First-principles data

Crystal	Space group	System	Functional	Result	measured
monoclinic AsSe$_{2}$	C2/m	-	r²SCAN+rVV10	bulk modulus 30 GPa	-
rhombohedral BiSiS$_{3}$	R-3	-	DFT-HSE06	theoretical least direct gap 1.72 eV	-
monoclinic WO$_{3}$	P2$_{1}$/c	-	r²SCAN+U	energy of formation -2.2 eV/atom	WO3 (monoclinic, P21/c): formation enthalpy -842.7 kJ/mol (298 K)
cubic ZnMg$_{3}$BaTe$_{5}$	P2$_{1}$3	-	DFT-r2SCAN	bulk modulus 32 GPa	-
BaLa2O4	R-3m	-	r²SCAN+rVV10	bulk modulus 109 GPa	-
Al3MoO6	R3	start: HSE06	spin-polarised G0W0@HSE06	margin from the conduction edge up to the lowest empty d level by G0W0 from HSE06 0.00 eV	-
hexagonal Al$_{2}$AuZr$_{6}$	P-62m	-	r²SCAN+rVV10	volume 21 Å³/atom	-
triclinic Mo$_{5}$Cu$_{4}$O$_{17}$	P-1	-	DFT-r2SCAN	depth of the self-trapped hole's level 0.17 eV; hole self-trapping energy 0.03 eV	-
trigonal Au$_{2}$Ta$_{4}$C$_{3}$	P-3m1	-	DFT-r2SCAN	bulk modulus 246 GPa	-
tetragonal TiCu$_{4}$Se$_{4}$	I-42m	-	DFT-HSE06	theoretical least direct gap 2.49 eV; density 5.62 g/cm³; energy above competing phases -56 meV/atom	TiCu4Se4 (cubic, sulvanite-related 2x2x2 superstructure, F-43c): smallest direct gap 1.31 eV (powder, diffuse reflectance)
monoclinic Al$_{2}$VO$_{8}$P	C2	-	DFT-r2SCAN	net moment 0.0 μB/atom	-
orthorhombic In$_{2}$AuPdRh	Cmmm	-	DFT-r2SCAN	bulk modulus 149 GPa	-